DFT results

Q: What does rVV10 give for trigonal Nb1 Pt1 S6 Sn1 in P3m1 (remark: without LO-TO splitting)?
A: The highest optical phonon frequency at Γ is 352 cm⁻¹.

Task: estimate the HSE result for rhombohedral ordered Ga0.4Al0.6P0.4Sb0.6 in R3m (at 1.5 gigapascals) (remark: without LO-TO splitting).
Answer: highest optical phonon frequency at Γ 397 cm⁻¹

Task: estimate the HSE result for trigonal Ag2 Cu3 Pt1 in P-3m1 (remark: without LO-TO splitting).
Answer: highest optical phonon frequency at Γ 210 cm⁻¹

Measurements on MgO (rocksalt, Fm-3m) at ambient pressure find a highest zone-centre phonon of 396.5 cm⁻¹ (single crystal, 295 K, infrared reflectance).
Q: What does GGA-PBEsol give for h-BN-type MgO (at 8 gigapascals) (remark: without LO-TO splitting)?
A: The highest optical phonon frequency at Γ is 578 cm⁻¹.

Task: estimate the MACE-MPA-0 (machine-learned potential) result for triclinic Cd2 Mg3 O6 Zn1 in P1 (remark: without LO-TO splitting).
Answer: highest optical phonon frequency at Γ 504 cm⁻¹

Task: estimate the PET-MAD-S 1.6 (machine-learned potential) result for tetragonal Ga1 In5 Sb6 in P-4m2 (remark: without LO-TO splitting).
Answer: highest optical phonon frequency at Γ 202 cm⁻¹

Q: What does GGA-PBEsol give for orthorhombic B2 Se3 in Cmc21 (remark: without LO-TO splitting)?
A: The highest optical phonon frequency at Γ is 630 cm⁻¹.

Q: What does PET-MAD-S 1.6 (machine-learned potential) give for rhombohedral ordered In0.4Ga0.2Al0.4P in R3m (remark: without LO-TO splitting)?
A: The highest optical phonon frequency at Γ is 453 cm⁻¹.

Q: What does HSE give for tetragonal Ag1 Ga2 Na1 Te4 in I-4 (biaxial ε∥ = -0.75%, (001) plane) (remark: without LO-TO splitting)?
A: The highest optical phonon frequency at Γ is 207 cm⁻¹.

Task: estimate the GGA-PBEsol result for tetragonal Ga1 Sb3 Zr2 in P-4m2 (applied [100]–[001] shear of +2.4%) (remark: without LO-TO splitting).
Answer: highest optical phonon frequency at Γ 208 cm⁻¹

As measured, CuSbS2 (chalcostibite, Pnma) has a highest zone-centre phonon of 335 cm⁻¹ (film, Raman).
Q: What does GGA-PBEsol give for chalcostibite CuSbS2 in Pnma (-2.4% (001) biaxial strain, out-of-plane dimension fixed) (remark: without LO-TO splitting)?
A: The highest optical phonon frequency at Γ is 368 cm⁻¹.

Q: What does MACE-MPA-0 (machine-learned potential) give for monoclinic Br1 Ca1 Cl1 H4 O2 in Cm (remark: doubtful; without LO-TO splitting)?
A: The highest optical phonon frequency at Γ is 3497 cm⁻¹.

Task: estimate the DFT-LDA result for cubic Co2 Mn1 Pb1 in Fm-3m (remark: without LO-TO splitting).
Answer: highest optical phonon frequency at Γ 238 cm⁻¹

Task: estimate the PET-MAD-S 1.6+D3(BJ) (machine-learned potential) result for cubic Cl6 Cs2 Pb1 Sr1 in Fm-3m (remark: without LO-TO splitting).
Answer: highest optical phonon frequency at Γ 275 cm⁻¹

Q: What does SevenNet-0 (machine-learned potential) give for Au4Al3 in I4/mmm (+3.6% shear strain between [110] and [001]) (remark: without LO-TO splitting)?
A: The highest optical phonon frequency at Γ is 307 cm⁻¹.

Task: estimate the GGA-PBEsol result for tetragonal Au3 Hg2 in I4/mmm (remark: without LO-TO splitting).
Answer: highest optical phonon frequency at Γ 125 cm⁻¹

Task: estimate the r²SCAN result for orthorhombic B4 Cr1 in Immm (biaxial ε∥ = +1.6%, (001) plane) (remark: without LO-TO splitting).
Answer: highest optical phonon frequency at Γ 946 cm⁻¹

Q: What does r²SCAN give for rhombohedral Ba1 Ga1 in R-3m ([11-20] axis strained uniaxially by -1.5%) (remark: without LO-TO splitting)?
A: The highest optical phonon frequency at Γ is 217 cm⁻¹.

Task: estimate the HSE result for MgNb2Rh3 in P4/mmm (remark: without LO-TO splitting).
Answer: highest optical phonon frequency at Γ 301 cm⁻¹

Task: estimate the GGA-PBEsol result for monoclinic Al5 Ru1 in P2/m (remark: without LO-TO splitting).
Answer: highest optical phonon frequency at Γ 389 cm⁻¹

Q: What does HSE give for monoclinic Br1 S4 Sb2 Sc1 in C2/m (remark: without LO-TO splitting)?
A: The highest optical phonon frequency at Γ is 322 cm⁻¹.

Task: estimate the GGA-PBEsol result for rhombohedral Br6 Cs1 I1 in R-3m (remark: without LO-TO splitting).
Answer: highest optical phonon frequency at Γ 188 cm⁻¹

Q: What does r²SCAN give for tetragonal As3 Ga5 N2 in I-4m2 (remark: without LO-TO splitting)?
A: The highest optical phonon frequency at Γ is 490 cm⁻¹.

Q: What does GGA-PBEsol give for orthorhombic Ag2 Se3 Si1 in Imm2 (remark: without LO-TO splitting)?
A: The highest optical phonon frequency at Γ is 437 cm⁻¹.

Task: estimate the GGA-PBEsol result for In6N2P3As in P3m1 (remark: without LO-TO splitting).
Answer: highest optical phonon frequency at Γ 513 cm⁻¹

Q: What does r²SCAN give for monoclinic Cl1 H1 Na2 O1 in P21/m (remark: without LO-TO splitting)?
A: The highest optical phonon frequency at Γ is 3784 cm⁻¹.

Task: estimate the GGA-PBEsol result for rhombohedral Bi1 Ca2 O6 Sc1 in R3 (applied [0001]–[11-20] shear of +3.38%) (remark: without LO-TO splitting).
Answer: highest optical phonon frequency at Γ 655 cm⁻¹

Task: estimate the rVV10 result for trigonal ordered HfSe1.5Te0.5 in P3m1 ([1-100] axis strained uniaxially by -1.5%) (remark: without LO-TO splitting).
Answer: highest optical phonon frequency at Γ 212 cm⁻¹

Q: What does MACE-MPA-0 (machine-learned potential) give for tetragonal Ag1 Cu2 Sb1 Te4 in I-42m (biaxial ε∥ = +0.75%, (110) plane) (remark: without LO-TO splitting)?
A: The highest optical phonon frequency at Γ is 153 cm⁻¹.

Task: estimate the PET-MAD-S 1.6 (machine-learned potential) result for monoclinic Pb1 Sn2 Te4 Zn1 in C2/m (lattice fixed to that of CdSn2ZnTe4) (remark: without LO-TO splitting).
Answer: highest optical phonon frequency at Γ 129 cm⁻¹

Task: estimate the HSE result for cubic Ag1 Ni4 Zr1 in F-43m (remark: without LO-TO splitting).
Answer: highest optical phonon frequency at Γ 362 cm⁻¹

Q: What does HSE give for rhombohedral Cr3 Fe1 Mo2 in R-3m (remark: without LO-TO splitting)?
A: The highest optical phonon frequency at Γ is 358 cm⁻¹.